DFT results

A substitutional nitrogen impurity at the oxygen site in Ba<sub>5</sub>P<sub>2</sub>O<sub>2</sub> [Ima2, no. 46] was studied in the study of a defect (r²SCAN+rVV10, along one configuration coordinate), where its Huang-Rhys factor of the defect equals 19.1 and its RT width of the acceptor PL band equals 0.37 eV.
Ge<sub>3</sub>As<sub>2</sub>Te<sub>6</sub> [R-3m, no. 166] was studied in r²SCAN+rVV10, where its volume per atom equals 27.1 A^3/atom.
HgIn<sub>2</sub>O<sub>4</sub> [Fd-3m, no. 227] was studied in r²SCAN, where its volume per atom equals 14.3 A^3/atom.
Rb<sub>2</sub>Hf<sub>3</sub>Te<sub>6</sub> [C2/m, no. 12] was studied in GGA-PBEsol, where its crystallographic density D<sub>x</sub> equals 6.67 g/cc, its energy above the convex hull of competing phases equals 6 meV atom⁻¹ and its electronic DOS g(E<sub>F</sub>) equals 0.39 per eV per atom.
Within r²SCAN+rVV10, NaClO<sub>4</sub>·2H<sub>2</sub>O [P-1, no. 2] is found to have an incompressibility of 19 GPa.
The (01-15) surface of Y3VCo8 [R3m] was studied in r²SCAN, where its surface energy equals 1.78 J m-2.
tetragonal Mg2Rh5ZnB2 [P4/mbm, No. 127] (face: (0 0 1)) was studied in a learned potential, on slabs that it relaxed and DFT didn't, where its area-weighted surface energy of the Wulff shape (MLIP-relaxed slabs, no DFT relaxation) equals 2.35 J m-2, its area fraction of the dominant facet family in the Wulff shape (MLIP-relaxed slabs, no DFT relaxation) equals 26 %, its flatness of the Wulff construction from slabs optimized with a machine-learned interatomic potential and not with DFT equals 1, its equilibrium morphology elongation (slabs optimised with an ML potential, not with DFT) equals 1.11, its sphericity Ψ of the Wulff construction from slabs optimized with a machine-learned interatomic potential and not with DFT equals 0.97 and its relative area of the {001} form in the equilibrium morphology (slabs optimised with a machine-learning force field, not by DFT) equals 0.80 %.
Within r²SCAN, tysonite-type bismuth(III) fluoride (10-10) is found to have a surface energy of 0.52 J m-2.
Within r²SCAN+rVV10, BiInO<sub>4</sub> [Cmmm, no. 65] is found to have an incompressibility of 162 GPa.
Within r²SCAN+rVV10, α-PbO2-type zinc(II) fluoride (121) is found to have a surface energy of 0.85 J m-2.
Within r²SCAN+rVV10, KZnAs [P6<sub>3</sub>/mmc, no. 194] is found to have a magnetic moment per atom of 0.00 μ_B/atom.
Ti<sub>6</sub>CN<sub>2</sub> (111) [P4<sub>2</sub>/mnm, no. 136] was studied in r²SCAN, where its surface energy equals 2.77 J m-2.
Within r²SCAN, MgCuAl<sub>2</sub> (112) [Cmcm, no. 63] is found to have a surface energy of 1.14 J m-2.
TlBC4N4 [I41/a] (gap: G0W0, wavelength: 589, thickness: 500) was studied in r²SCAN+rVV10, where its calculated Kane energy parameter of the lowest vertical band-to-band transition equals 2.03 eV.
KScO<sub>2</sub> [R-3m, no. 166] was studied in r²SCAN+rVV10, where its incompressibility equals 113 GPa.
InRh<sub>2</sub>S<sub>4</sub> [Fd-3m, no. 227] was studied in r²SCAN, where its shear modulus G equals 24 GPa and its E equals 65 GPa.
V2ZnC [P63/mmc] was studied in r²SCAN, where its shear modulus G equals 110 GPa and its E equals 273 GPa.
Within rev-vdW-DF2, monoclinic germanium monoarsenide is found to have a magnetic moment per atom of 0.00 μ_B/atom.
normal spinel magnesium orthostannate [Fd-3m, no. 227] was studied in r²SCAN, where its formation energy per atom equals -2.47 eV atom⁻¹.
tetragonal K2HgSnTe4 [I-42m, No. 121] was studied in r²SCAN+rVV10, where its calculated bandgap energy equals 0.68 eV.
A neutral copper vacancy defect in CuGaSeS [Cc, no. 9] was studied in r²SCAN, where its total magnetic moment change ΔM upon vacancy formation equals 0.00 μ_B.
Within DD-r²SCANH with spin-orbit coupling, ordered CdTe<sub>0.8</sub>S<sub>0.2</sub> [I-4, no. 82] is found to have a DD-r2SCANH minimum direct gap minus fundamental gap of 0.00 eV.
barium disilicate [Cmce, no. 64] was studied in r²SCAN, where its incompressibility equals 121 GPa.
Within G0W0 from r²SCAN (with r²SCAN's spin-orbit coupling added), Ag<sub>2</sub>HgSiSe<sub>3</sub>S [Pmn2<sub>1</sub>, no. 31] is found to have a calculated minimum direct band gap (G0W0+SOC) of 1.33 eV and a calculated G₀W₀+SOC gap difference E<sub>g</sub>(direct) − E<sub>g</sub>(fundamental) of 0.00 eV.
La<sub>3</sub>SiCl<sub>3</sub> [I4<sub>1</sub>32, no. 214] was studied in r²SCAN, where its crystallographic density D<sub>x</sub> equals 4.26 g/cc, its energy above the convex hull of competing phases equals -40 meV atom⁻¹, its cohesive energy equals 4.87 eV atom⁻¹ and its electronic DOS g(E<sub>F</sub>) equals 0.39 per eV per atom.
Within r²SCAN, the (110) surface of Ta8Os [I4/mmm] (remark: on the Ta2Os side of (110), with the saddle 0.25 eV below the gas) is found to have an E<sub>a</sub>(H<sub>2</sub>(g) dissociative adsorption, r2SCAN) of 0 eV.
NaGaP [C2/m] was studied in r²SCAN+rVV10, where its crystallographic density D<sub>x</sub> equals 3.15 g/cc, its energy above the convex hull of competing phases equals 54 meV atom⁻¹ and its cohesive energy equals 3.01 eV atom⁻¹.
Within r²SCAN, Sr<sub>12</sub>CaAu<sub>7</sub> (3-1-21) [R-3, no. 148] is found to have a surface energy of 0.45 J m-2.
The silicon interstitial in In<sub>4</sub>Sn<sub>3</sub>O<sub>12</sub> [P-1, no. 2] was studied in the study of a defect (r²SCAN, against HSE06's band edges), where its defect formation enthalpy at mid-gap E<sub>F</sub> under the growth conditions most favourable to the defect equals -3.11 eV and its interstitial formation energy at mid-gap (elemental reference) equals -6.69 eV.
zinc antimonate [P4<sub>2</sub>/mnm, no. 136] was studied in r²SCAN, where its volume per atom equals 11.4 A^3/atom. As measured, it has a volume of 11.19 Å³/atom (diffraction).
Within r²SCAN+rVV10, BaTeF6 [Fdd2] is found to have a crystallographic density D<sub>x</sub> of 5.04 g/cc, an energy above the convex hull of competing phases of 0 meV atom⁻¹ and a cohesive energy of 4.32 eV atom⁻¹.
Within r²SCAN, the (010) surface of Zr2Ni3Ga5 [Cmc21] (no spin) is found to have a surface energy of 1.48 J m-2.